PET-OMat-S (machine-learned potential) gives PdNiGaAl in P4mm a volume of 13.5 Å³ per atom. PET-MAD-S 1.6 (machine-learned potential) gives PbSi5Ge3C3 in Cm a volume of 16.6 Å³ per atom. PBEsol predicts that cubic PZO has a volume of 14.2 Å³ per atom. When PbZrO3 (Pbam) is measured, the volume is 14.25 Å³/atom (300 K, diffraction). PBEsol predicts that Nb2Ti2CN3 in I4/mmm has a volume of 10.1 Å³ per atom. PBEsol gives cadmium sulphide (CdS) in P63/mmc a volume of 20.1 Å³ per atom. In experiments on CdS (F-43m), the volume is 24.81 Å³/atom (diffraction). PBE gives zinc-blende aluminum phosphide in F-43m a volume of 20.9 Å³ per atom. Stillinger-Weber (force field) predicts that CdHg2Te3 in Imm2 has a volume of 33.8 Å³ per atom. MACE-MPA-0 (machine-learned potential) predicts that Y2Sc3N5 in Immm has a volume of 12.9 Å³ per atom. PET-OMAD-S (machine-learned potential) gives SnAl2 in P6222 a volume of 20.0 Å³ per atom. PBE+D3(BJ) predicts that Sb4As3Br3 in C2/m has a volume of 27.7 Å³ per atom. PBE predicts that ordered GaAs0.75P0.25 in P-43m has a volume of 23.0 Å³ per atom. GFN1-xTB (tight binding) predicts that NbW3Se8 in Pmm2 has a volume of 18.5 Å³ per atom. PBE gives ZrTaN2 in P-6m2 a volume of 11.3 Å³ per atom. optB88-vdW gives Ti2CTe2 in Fmmm a volume of 23.3 Å³ per atom. PET-OMat-S (machine-learned potential) gives IrNi3Ge2Si2 in Pm a volume of 13.6 Å³ per atom. PBE predicts that Cu2InGaO4 in P-3m1 has a volume of 13.0 Å³ per atom. SevenNet-l3i5 (machine-learned potential) predicts that WHf2VO8 in C222 has a volume of 13.6 Å³ per atom. PBEsol gives NiZnAl4 in I422 a volume of 14.6 Å³ per atom. PBE predicts that orthorhombic SrCuO2 has a volume of 14.7 Å³ per atom. PBE+D3(BJ) predicts that Ti2N2FBr in Pmm2 has a volume of 14.8 Å³ per atom. PBEsol gives GeBiTe2 in R-3m a volume of 28.5 Å³ per atom. GFN1-xTB (tight binding) gives ordered InAs0.5P0.5 in P-4m2 a volume of 27.3 Å³ per atom. PET-OMat-S (machine-learned potential) gives NiTi2 in Fm-3m a volume of 16.6 Å³ per atom. In the lab, NiTi2 (Fd-3m) shows a volume of 14.94 Å³/atom (diffraction). r2SCAN+D3(BJ) gives ordered ZrS0.5Se1.5 in Cm a volume of 24.9 Å³ per atom.